crystal & symmetry & case & observed & theory & result \\
\hline
Ta2W3Mo & Cmm2 & - & - & optB88-vdW & density of states within about 0.2 eV of the Fermi level 0.508 states/eV per atom \\
C2 K1 La1 O6 & #31 & (100) surface, 10.2 Å film & - & DFT-PBEsol & mean distance to the nearest neighbour 1.526 Å; distance between the film's outermost nuclei 9.697 Å; shortest distance between two atoms 1.235 Å \\
As1 In3 P2 & #44 & (010) surface, 19.2 Å film & - & DFT-PBE & electron affinity 4.44 eV \\
Mo1 Se4 W1 & #187 & - & Mo0.5W0.5Se2 (monolayer, P63/mmc): optical gap 1.65 eV (monolayer, 12 K, photoluminescence) & HSE06@PBE & calculated widest gap near the Fermi level 1.361 eV; calculated gap between filled and empty levels 1.361 eV \\